Simulation summary

RhSeSO8 (Cm), at 2 GPa by DFT-LDA → largest spin moment on one atom 0.524 μB
Mg2ZnCoF8 (P-1), +2.25% shear strain between [100] and [001] by GGA-PBEsol → largest spin moment on one atom 2.544 μB, energy relative to the unstrained cell 1.333 meV/atom, shear stress 1.682 GPa
2H-CuCrO2, spins parallel by LDA+U → largest spin moment on one atom 2.504 μB [observed: CuCrO2 (R-3m): ordered moment = 2.8 μB (single crystal, for Cr, 5 K, neutron diffraction)]
NiGaF5 (Immm) by HLE17 → largest spin moment on one atom 1.765 μB